penroseite (NiSe2): theory against experiment

### Density
| source | value | notes |
|---|---|---|
| r2SCAN+rVV10 | 6.69 g/cm³ | calculated |
| r2SCAN | 6.55 g/cm³ | calculated |
| PBE | 6.88 g/cm³ | calculated |
| expt. | 6.72 g/cm³ | pyrite, powder, 298 K, pycnometry |
| expt. | 6.7 g/cm³ | penroseite, from X-ray cell |

### Volume
| source | value | notes |
|---|---|---|
| r2SCAN | 18.31 Å³/atom | calculated |
| PET-OMATPES (a learned potential that was trained on r2SCAN), at its own relaxed structure and not DFT's | 18.2 Å³/atom | calculated |
| HSE06 | 18.78 Å³/atom | calculated |
| LDA | 16.05 Å³/atom | calculated |
| PBEsol | 16.48 Å³/atom | calculated |
| PBE | 17.44 Å³/atom | calculated |
| revPBE | 17.95 Å³/atom | calculated |
| r2SCAN+D4 | 18.02 Å³/atom | calculated |
| rVV10 | 18.28 Å³/atom | calculated |
| vdW-DF-cx | 16.78 Å³/atom | calculated |
| PBE0 | 18.79 Å³/atom | calculated |
| r2SCAN0 | 19.03 Å³/atom | calculated |
| PET-OMat (a learned potential that was trained on PBE), at its own relaxed structure and not DFT's | 17.52 Å³/atom | calculated |
| r2SCAN+D3 | 17.84 Å³/atom | calculated |
| expt. | 17.67 Å³/atom | diffraction |
| expt. | 17.65 Å³/atom | diffraction |

### Formation energy
| source | value | notes |
|---|---|---|
| vdW-DF2 | -0.172 eV/atom | calculated |
| rev-vdW-DF2 | -0.278 eV/atom | calculated |
| MACE-MPA-0 (a learned potential that was trained on PBE), at its own relaxed structure and not DFT's | -0.243 eV/atom | calculated |
| LDA | -0.325 eV/atom | calculated |
| PBE0 | -0.55 eV/atom | calculated |
| revPBE | -0.145 eV/atom | calculated |
| r2SCAN | -0.326 eV/atom | calculated |
| PBEsol | -0.306 eV/atom | calculated |
| r2SCAN+rVV10 | -0.346 eV/atom | calculated |
| HSE06 | -0.54 eV/atom | calculated |
| MS2 | -0.336 eV/atom | calculated |
| PBE | -0.231 eV/atom | calculated |
| RPBE | -0.118 eV/atom | calculated |
| r2SCAN0 | -0.696 eV/atom | calculated |
| expt. | -26 kcal/mol, or -0.376 eV/atom | formation enthalpy, 298 K |
| expt. | -108.9 kJ/mol, or -0.3762 eV/atom | formation enthalpy, 298 K, quoted from Gmelin's Handbook of Inorganic Chemistry |
| expt. | -115.5 kJ/mol, or -0.399 eV/atom | formation enthalpy, 298.15 K, direct reaction calorimetry |
| expt. | -108.78 kJ/mol, or -0.37582 eV/atom | formation enthalpy |

### Lattice constant a
| source | value | notes |
|---|---|---|
| r2SCAN-L | 5.953 Å | calculated |
| LAK | 6.209 Å | calculated |
| PBE0 | 6.087 Å | calculated |
| MS2 | 5.998 Å | calculated |
| LDA | 5.775 Å | calculated |
| r2SCAN+D3 | 5.982 Å | calculated |
| PBE+U | 6.176 Å | calculated |
| rVV10 | 6.031 Å | calculated |
| vdW-DF-cx | 5.861 Å | calculated |
| r2SCAN | 6.03 Å | calculated |
| PBE | 5.937 Å | calculated |
| HSE06 | 6.086 Å | calculated |
| PBEsol | 5.826 Å | calculated |
| r2SCAN+D4 | 6.002 Å | calculated |
| expt. | 5.96 Å | pyrite |

### Debye temperature
| source | value | notes |
|---|---|---|
| revTPSS | 338 K | calculated |
| AM05 | 339 K | calculated |
| LDA | 356 K | calculated |
| MS2 | 370 K | calculated |
| PBEsol | 342 K | calculated |
| vdW-DF-cx | 336 K | calculated |
| HSE06 | 359 K | calculated |
| PBE+U | 307 K | calculated |
| r2SCANh | 367 K | calculated |
| PBE | 306 K | calculated |
| r2SCAN | 362 K | calculated |
| r2SCAN+D4 | 369 K | calculated |
| rev-vdW-DF2 | 321 K | calculated |
| PBE0 | 361 K | calculated |
| expt. | 297 K | calorimetric, near 0 K, from T^3 law |